{"formula": "hexagonal dimanganese arsenide", "sg": "P-62m", "case": "fixed Mn2P cell", "xc": "LAK", "calculated Eg [eV]": 0.00}
{"formula": "rhombohedral cadmium metastannate", "sg": "R32", "case": "-1.5% isotropic strain within the (11-20) plane", "xc": "PBE", "calculated Eg [eV]": 0.51, "lab value": "unstrained CdSnO3 (perovskite): band gap 3.0 eV"}
{"formula": "Ga2TeSe", "sg": "P3m1", "case": "+0.8% uniaxial strain along [11-20]", "xc": "PBE+D4", "remark": "doubtful: the gap is so narrow that the bands may be crossed or inverted", "calculated Eg [eV]": 0.12, "lab value": "GaTe0.5Se0.5 (alloy, monoclinic, C2/m): band gap 1.8 eV (nanostructure, photoluminescence)"}
{"formula": "HfSi2CGe2", "sg": "P3m1", "xc": "PW91", "calculated Eg [eV]": 0.00}
{"formula": "trigonal tin titanium molybdenum sulfide (SnTi2MoS8)", "sg": "P3m1", "case": "fixed SnHf2MoS8 cell", "xc": "PBE+D3(BJ)", "calculated Eg [eV]": 0.00}
{"formula": "Cs2HgTe2", "sg": "Pbam", "case": "on the lattice of Cs2HgSe2", "xc": "HSE06@PBE", "calculated Eg [eV]": 2.49}
{"formula": "Ge2ZrTiO6", "sg": "I4mm", "xc": "mBJ", "calculated Eg [eV]": 2.30}
{"formula": "CaYb", "sg": "Pmmn", "xc": "PBEsol", "remark": "4f levels left out", "calculated Eg [eV]": 0.00}
{"formula": "monoclinic indium gallium aluminum arsenide (InGa2Al2As5)", "sg": "Cm", "xc": "revTPSS", "calculated Eg [eV]": 0.96}
{"formula": "monoclinic scandium gallium oxide (ScGaO3)", "sg": "Cm", "xc": "LDA", "calculated Eg [eV]": 2.74}
{"formula": "aluminum arsenide", "xc": "HSE06@PBE", "calculated Eg [eV]": 2.08, "lab value": "band gap 2.16 eV (cubic, indirect)"}
{"formula": "orthorhombic Al3BP2As2", "sg": "Pmm2", "xc": "HSE06", "calculated Eg [eV]": 1.44}
{"formula": "orthorhombic TiSi2O6", "sg": "C222", "case": "-1% isotropic strain within the (001) plane", "xc": "PBE0", "calculated Eg [eV]": 6.58}
{"formula": "MgZnCd2F8", "sg": "Immm", "xc": "HSE06@PBE", "calculated Eg [eV]": 5.74}
{"formula": "monoclinic Ta2NbPC2", "sg": "Pm", "case": "fixed Ta2NbPN2 cell", "xc": "PBEsol", "calculated Eg [eV]": 0.00}
{"formula": "titanium mononitride", "case": "+3.6% isotropic strain within the (001) plane", "xc": "PBE", "calculated Eg [eV]": 0.00, "lab value": "unstrained TiN (rock-salt (B1), Fm-3m): band gap 0 eV (a metal, no gap)"}
{"formula": "InAlAs2", "sg": "Pmn21", "xc": "PBEsol", "calculated Eg [eV]": 0.59}
{"formula": "trigonal Ge2SbAsTe5", "sg": "P3m1", "case": "-0.5% isotropic strain within the (0001) plane", "xc": "rev-vdW-DF2", "calculated Eg [eV]": 0.15}
{"formula": "trigonal scandium indium aluminum nitride (ScIn3Al2N6)", "sg": "P3m1", "case": "+4.5% [0001] uniaxial strain, lateral dimensions fixed", "xc": "LDA", "calculated Eg [eV]": 0.54}
{"formula": "hexagonal Cd4As2Se", "sg": "P-6m2", "xc": "HSE03", "calculated Eg [eV]": 0.00}
{"formula": "MoSnTe4", "sg": "P3m1", "xc": "vdW-DF-cx", "calculated Eg [eV]": 0.00}
{"formula": "monoclinic ordered Al0.25Ga0.75As", "sg": "Cm", "xc": "r²SCAN+D3(BJ)", "calculated Eg [eV]": 1.23, "lab value": "Al0.25Ga0.75As (alloy, F-43m): band gap 1.81 eV (film, 300 K, direct, reflectivity)"}
{"formula": "Ge2PBr", "case": "2D slab, biaxial strain ε∥ = -1%", "xc": "HSEsol", "calculated Eg [eV]": 1.50}
{"formula": "tetragonal tantalum platinum germanide (TaPtGe)", "sg": "P4/nmm", "case": "at a pressure of 6 GPa", "xc": "LDA (VWN)", "calculated Eg [eV]": 0.00}